{"compound": "CuIrO3", "space_group": "P-1", "method": "DFT (r2SCAN)", "magnetic moment [μB/atom]": 0.01}
{"compound": "ditungsten pentoxide", "space_group": "Cmcm", "method": "r2SCAN+U", "volume [Å³/atom]": 16.8}
{"compound": "Sr2Sc2Te5", "space_group": "Pnma", "method": "DFT (r2SCAN)", "density [g/cm³]": 5.12, "cohesive energy [eV/atom]": 4.19}
{"compound": "Ca2PtGeP4", "space_group": "P1", "method": "DFT (r2SCAN)", "formation energy [eV/atom]": -0.90}
{"compound": "lithium iron(III) diphosphate", "space_group": "P-1", "measured": "LiFeP2O7 (P21): volume = 11.51 Å³/atom (diffraction)", "method": "r2SCAN+U", "volume [Å³/atom]": 9.3}
{"compound": "GeIr2O7", "space_group": "C2221", "method": "r2SCAN+rVV10", "volume [Å³/atom]": 10.1}
{"compound": "TiCo2Zn", "space_group": "Fm-3m", "method": "DFT (r2SCAN)", "bulk modulus [GPa]": 147}
{"compound": "TiMo6Se6S2", "space_group": "R-3", "method": "DFT (r2SCAN)", "density [g/cm³]": 6.66, "energy above competing phases [meV/atom]": 64, "cohesive energy [eV/atom]": 4.68, "states at Fermi level [per eV per atom]": 0.29}
{"compound": "cobalt monoboride", "space_group": "R-3m", "measured": "CoB (Pnma): density = 7.25 g/cm³ (291 K)", "method": "DFT (r2SCAN)", "density [g/cm³]": 6.98, "energy above competing phases [meV/atom]": 288, "cohesive energy [eV/atom]": 5.46, "states at Fermi level [per eV per atom]": 0.17}
{"compound": "SbI2Cl7", "space_group": "P-1", "method": "optB86b-vdW, from the elastic constants", "longitudinal sound speed of a polycrystal [km/s]": 2.07, "shear sound speed of a polycrystal [km/s]": 1.11, "Debye temperature from the elastic constants [K]": 110}
{"compound": "Be3SiB2", "space_group": "Pnma", "method": "DFT (r2SCAN)", "density [g/cm³]": 2.46, "energy above competing phases [meV/atom]": 29, "cohesive energy [eV/atom]": 4.77}
{"compound": "CrTa7Nb8S8", "space_group": "P4mm", "system": "double counting: fixed, bands: pbesol, kelvin: 600", "method": "PBEsol+DMFT at 600 K with a fixed double counting", "magnetic ions' share of the states at the poorer edge of the gap by DMFT, taken as 0 if there is no gap or a wide band sets it [%]": 0.00}
{"compound": "Fe7(BF4)2F19", "space_group": "R-3", "method": "r2SCAN+U", "magnetic moment [μB/atom]": 0.14}
{"compound": "Fe3Pd4Al8", "space_group": "Pm-3m", "method": "DFT (r2SCAN)", "shear modulus [GPa]": 76, "Young's modulus [GPa]": 192}
{"compound": "NaZnAs", "space_group": "Pnma", "method": "DFT (r2SCAN)", "shear modulus [GPa]": 32, "Young's modulus [GPa]": 80}
{"compound": "Cu3AsTe4", "space_group": "I-42m", "method": "r2SCAN+rVV10", "volume [Å³/atom]": 26.1}
{"compound": "TbV4Fe8", "space_group": "I4/mmm", "method": "DFT (r2SCAN)", "remark": "4f moments left out", "magnetic moment [μB/atom]": 0.85}
{"compound": "LiCuMgCrO4", "space_group": "Cm", "method": "r2SCAN+U", "bulk modulus [GPa]": 160}
{"compound": "MnFe2Pd", "space_group": "Pmma", "method": "DFT (r2SCAN)", "magnetic moment [μB/atom]": 2.52}
{"compound": "Er4MgCo", "space_group": "F-43m", "method": "DFT (r2SCAN)", "density [g/cm³]": 8.38, "states at Fermi level [per eV per atom]": 0.96}
{"compound": "CuGaAl2O5", "space_group": "P3m1", "method": "DFT (r2SCAN)", "formation energy [eV/atom]": -2.45}
{"compound": "(001) RhVTe2 surface", "space_group": "P21/m", "method": "r2SCAN+rVV10", "work function [eV]": 4.83}
{"compound": "Ag2ZnSnS3", "space_group": "Cm", "method": "r2SCAN+rVV10", "volume [Å³/atom]": 21.0}
{"compound": "FeInO3", "space_group": "C2/m", "method": "DFT (r2SCAN)", "bulk modulus [GPa]": 140}
{"compound": "Ca3LaHfTa3O14", "space_group": "R-3m", "method": "DFT (r2SCAN)", "formation energy [eV/atom]": -3.46}
{"compound": "CsInO2", "space_group": "I-42d", "method": "hybrid DFT (HSE06)", "calculated least direct gap [eV]": 3.41}
{"compound": "AuTaO4", "space_group": "P42/mcm", "method": "DFT (r2SCAN)", "volume [Å³/atom]": 13.7}
{"compound": "Be4Ni3Al5O16", "space_group": "P1", "method": "hybrid DFT (HSE06)", "Young's modulus in HSE06 [GPa]": 346, "shear modulus [GPa]": 139.4, "bulk modulus in HSE06 [GPa]": 221}
{"compound": "EuNi3N3", "space_group": "P4/nmm", "method": "DFT (r2SCAN)", "remark": "the magnetic order is undecided", "largest atomic moment [μB]": 6.48, "magnetisation [T]": 0.47, "size of the spin polarisation at Fermi level [%]": 87, "lead of parallel spins over the best other order [meV per magnetic atom]": -35}
{"compound": "Y3NiHfN5", "space_group": "C2/m", "method": "DFT (r2SCAN)", "formation energy [eV/atom]": -1.60}
{"compound": "Zr4Mn", "space_group": "I4/m", "method": "DFT (r2SCAN)", "volume [Å³/atom]": 21.1}
{"compound": "ScMoSbO6", "space_group": "P21212", "method": "r2SCAN+rVV10", "formation energy [eV/atom]": -2.44}